{"compound": "SrZn3Al", "space_group": "I4mm", "method": "HSE06", "calculated bandgap energy [eV]": 0.00}
{"compound": "B2 N1 P1", "space_group": "R3m, rhombohedral", "method": "HISS", "calculated bandgap energy [eV]": 1.40}
{"compound": "Ta-Hf-W-Mo compound TaHfWMo", "space_group": "F-43m, cubic", "method": "HSE06", "calculated bandgap energy [eV]": 0.00}
{"compound": "Cd4 Mg2 S3 Se3", "space_group": "Cm, monoclinic", "method": "HSE06", "calculated bandgap energy [eV]": 1.35}
{"compound": "V2NbMo", "space_group": "P4/mmm", "method": "MS0", "calculated bandgap energy [eV]": 0.00}
{"compound": "Br1 H4 I1 Li2 O2", "space_group": "Pmm2, orthorhombic", "system": "ε = +1% along [001], all other strain components zero", "method": "GW (G0W0 from r2SCAN)", "calculated bandgap energy [eV]": 6.46}
{"compound": "Ba2 K1 O5 Sb1", "space_group": "Immm, orthorhombic", "method": "revPBE0", "calculated bandgap energy [eV]": 5.04}
{"compound": "ordered Mg₀.₅Cd₀.₅S", "space_group": "Pmmn, orthorhombic", "method": "MS-B86bl", "calculated bandgap energy [eV]": 1.58}
{"compound": "Ba2ZnO3", "space_group": "Immm", "method": "r2SCAN+D3(BJ)", "calculated bandgap energy [eV]": 2.37}
{"compound": "Hf-Ni-Al compound HfNi₆Al", "space_group": "P4/mmm, tetragonal", "method": "HSE06", "calculated bandgap energy [eV]": 0.00}
{"compound": "Al1 As4 B1 In2", "space_group": "Amm2, orthorhombic", "system": "in the In₂AlBP₄ lattice", "method": "HSE06", "calculated bandgap energy [eV]": 0.49}
{"compound": "stibnite Sb2S3", "space_group": "Pnma", "system": "+2% uniaxial strain along [001], other dimensions held", "method": "r2SCAN+rVV10", "calculated bandgap energy [eV]": 1.51, "measured": "unstrained Sb2S3 (Pnma): band gap = 1.7 eV (0 K)"}
{"compound": "anti-PbCl2-type dirubidium telluride", "method": "HSE06", "calculated bandgap energy [eV]": 2.53, "measured": "Rb2Te (phase not stated): band gap = 3.3 eV"}
{"compound": "tantalum digermanide", "space_group": "I4/mmm, tetragonal", "method": "HSE06", "calculated bandgap energy [eV]": 0.00, "measured": "TaGe2 (C40, P6222): band gap = 0 eV (a metal, no gap)"}
{"compound": "AgMgVSO3", "space_group": "P1", "method": "LDA", "calculated bandgap energy [eV]": 1.67}
{"compound": "MnRu₂Sb (manganese ruthenium antimonide)", "space_group": "R-3m, rhombohedral", "method": "PBEsol", "calculated bandgap energy [eV]": 0.00}
{"compound": "Al2B3N5", "space_group": "R3m", "system": "at 5 GPa", "method": "TASK", "calculated bandgap energy [eV]": 3.89}
{"compound": "MgHfPtZn", "space_group": "F-43m", "system": "+0.75% biaxial strain in the (001) plane", "method": "HSE06", "calculated bandgap energy [eV]": 0.00}
{"compound": "Br4 Rb2 Te1", "space_group": "I4/mmm, tetragonal", "system": "in the Rb₂SeBr₄ lattice", "method": "LDA (VWN)", "calculated bandgap energy [eV]": 1.66}
{"compound": "Ga1 In1 S1 Se1", "space_group": "R3m, rhombohedral", "system": "in the ScInSSe lattice", "method": "mTASK", "calculated bandgap energy [eV]": 0.41}
{"compound": "Hf-Ta-Nb-Au compound HfTaNbAu", "space_group": "F-43m, cubic", "method": "HSE06", "calculated bandgap energy [eV]": 0.00}
{"compound": "Mo1 Nb2 S4 Se4 W1", "space_group": "Pmm2, orthorhombic", "method": "BEEF-vdW", "calculated bandgap energy [eV]": 0.00}
{"compound": "ordered Al₀.₅In₀.₅P", "space_group": "Pmn2₁, orthorhombic", "method": "HSE06", "calculated bandgap energy [eV]": 2.28, "measured": "Al0.5In0.5P (zincblende random alloy, F-43m): smallest direct gap = 2.6 eV (film, low-temperature optical absorption)"}
{"compound": "ordered MgS₀.₅Se₀.₅", "space_group": "R-3m, rhombohedral", "system": "(0001)-plane biaxial strain: -0.5%", "method": "GW (G0W0 from PBE)", "calculated bandgap energy [eV]": 3.26}